[optB88-vdW] 1T-TaS2, Pb substituting for Ta (PbTa), 1 in every 18 substituted (remark: doubtful: the cells may differ in a second way, such as a distortion that only some of them made, so their differences needn't come from the stated change): mean density of states in a window of roughly ±0.4 eV centred on E_F = 0.430 states/eV per atom
[DFT-r2SCAN] SrAgAl6 in P4/mmm: a-axis length = 4.424 angstrom, unit-cell edge length c = 8.459 angstrom
[DFT-PBEsol] Ta2MgO6 in P4_2/mnm, Te substituting for Mg (TeMg), 1 in every 4 substituted (remark: doubtful: the moment doesn't fit the electron count, so bands are partly filled on this k-mesh): theoretical largest energy gap near the Fermi level = 2.420 eV, theoretical HOMO-LUMO gap = 0.000 eV [expt.: Ta2MgO6 (P42/mnm): optical gap 4.28 eV (at an unstated temperature, from the absorption edge in transmission, on a single crystal)]
[DFT-PBEsol] Cu4Ag in P4/nmm: a-axis length = 2.697 angstrom, unit-cell edge length c = 17.09 angstrom, density = 9.673 g cm⁻³, average nearest-neighbour interatomic distance = 2.521 angstrom, shortest interatomic contact = 2.476 angstrom
[OFR2] Fe8N in I4/mmm: magnetic moment per atom = 2.11 Bohr magnetons per atom [expt.: saturation moment per atom 2.49 μB (α″, at unit-cell volume 205.8 A3)]
[optB86b-vdW] Nb13Ti3 in Amm2, Hf substituting for Nb (HfNb) (site 2 of 7), 3.85% Hf substitution: mean density of states in a window of roughly ±0.4 eV centred on E_F = 1.496 states/eV per atom
[DFT-HSE06] Ca2TiNi3As4 in C222, Sn substituting for As (site 2 of 3), 1 in 12: energy of substitution = 0.85 eV
[DFT-r2SCAN] TiHf2N2 in C2/m, (001) facet, 16.9 Å thick layer: mean density of states in a window of roughly ±0.2 eV centred on E_F = 0.467 states/eV per atom
[TM] ordered Hf0.5Ti1.5MoC2N in C2: mean density of states in a window of roughly ±0.4 eV centred on E_F = 0.366 states/eV per atom
[DFT-HSE06] PbGeTeO6 in P312, (11-20) surface, 7.7 Å film: average nearest-neighbour interatomic distance = 1.897 angstrom, distance between the top and bottom atomic planes of the slab = 7.484 angstrom, shortest interatomic contact = 1.720 angstrom
[DFT-r2SCAN] PdRhCa2 in Fm-3m, neutral Ca antisite on the Pd site (CaPd), 32-atom cell, μ_i = μ_i(pure element): formation energy = 1.44 eV
[PBEsol+SOC] SnCo2U2 in P4/mbm (remark: doubtful): magnetic moment per atom = 0.12 Bohr magnetons per atom